We ran DFT (r2SCAN) on fcc Ir (space group Fm-3m) (-1.5% biaxial strain in the (001) plane) and found that its atomic volume is 13.9 Å3/atom. In experiments on unstrained Ir (Fm-3m), the volume is 14.15 Å³/atom (diffraction).
We ran LAK on B$_2$AsSb (space group P$\bar{4}$m2) and found that its atomic volume is 16.4 Å3/atom.
We ran PET-OMAD-S (machine-learned potential) on HfTiC2 (space group P4/mmm) and found that its atomic volume is 11.2 Å3/atom.
When antifluorite disodium telluride (-0.8% biaxial strain in the (001) plane) is calculated with PET-OMat-S (machine-learned potential), the atomic volume is 32.6 Å3/atom. In experiments on unstrained Na2Te (Fm-3m), the volume is 32.42 Å³/atom (diffraction).